Experimentally, ZrO2 (phase not stated) has a density of 5.75 g/cm³ (ceramic, listed as bulk density). With GGA-PBEsol, we obtain for anatase-type ZrO2 (space group I4_1/amd) a cell parameter a of 4.001 Å, a c-axis lattice parameter of 10.66 Å, a density of 4.796 g cm⁻³, an avg. NN distance r_NN of 2.067 Å and an average nearest-neighbor distance around Zr (CN = 6) of 2.093 Å. Calculations on a sheet of ZrSSe (two layers, turned 180°, S over S) with PBE+D3(BJ) yield an ionization potential of 5.8 eV. Calculations on a sheet of PtSSe with LDA (remark: doubtful) yield an ionization potential of 6.5 eV. Calculations on a sheet of BiSbS3 (two layers, parallel, S over S) with PBE+D3(BJ) yield a cell parameter a of 3.931 Å, an avg. NN distance r_NN of 2.733 Å, a separation of the outermost nuclei along the surface normal of 16.64 Å and a center-to-center interlayer distance of 10.06 Å. With PET-OMat-S (machine-learned potential), we obtain for GaInNAs (space group P3m1) a C44 of 26.57 GPa and a largest normal-mode wavenumber at the simulation cell's Brillouin-zone center of 500.0 cm^-1. With HSE, we obtain for a sheet of Y2Te2Se (bilayer, parallel stacking, Te over Te) an EA of 5.0 eV. With GGA-PBEsol, we obtain for hexagonal V3Mn3SnPb (space group P-6m2) (SL with (m, n) = (1, 1)) a density of states within about 0.4 eV of the Fermi energy of 0.874 states/eV per atom, a spin polarization ratio near the Fermi energy of 20.54 % and a largest atomic spin magnetic moment of 1.286 Bohr magnetons. Calculations on a sheet of WTe2 with rev-vdW-DF2 yield an ionization potential of 4.9 eV. Calculations on tetragonal Y2TaNbO8 (space group P-4m2) (SL with (m, n) = (2, 2)) with GGA-PBEsol yield a calculated E_gap of 1.8 eV. With PET-OMat-S (machine-learned potential), we obtain for monoclinic Fe2MnCoB4 (space group Pm) (SL with (m, n) = (1, 1)) a formation enthalpy of -0.4 eV/atom. Calculations on a sheet of CdCl2 (two layers, turned 180°, Cl over Cd) with r2SCAN+D3(BJ) yield a bilayer binding energy of 0.183 J m-2. With WC, we obtain for hexagonal InGaO3 (space group P63/mmc) a hole eff. mass (directional harmonic avg.) of 1.535 m₀. With revPBE, we obtain for trigonal Ru4CuNi (space group P-3m1) (SL with (m, n) = (2, 2)) (remark: doubtful: it includes the strain energy of another functional's geometry) a formation enthalpy of 0.2 eV/atom. Calculations on tetragonal NiPtFe2 (space group P4/mmm) (SL with (m, n) = (1, 1)) with GGA-PBE yield a volume per atom of 13 Å^3/atom. Calculations on a sheet of Bi2SeTe2 (parallel bilayer, Te-on-Se stacking) with PBE+D3(BJ) (remark: doubtful) yield an EA of 5.1 eV. As measured, TiAu (Pm-3m) has a volume of 17.23 Å³/atom (diffraction). Calculations on hexagonal TiAu (space group P-6m2) (SL with (m, n) = (1, 1)) with GGA-PBE yield a volume per atom of 17 Å^3/atom.